Simulation summary

Within PBEsol+D3, zinc-blende BAs ([001] axis strained uniaxially by -1.5%) is found to have an atomic volume of 14 Å³/atom. In experiments on unstrained BAs (F-43m), the volume is 13.63 Å³/atom (diffraction).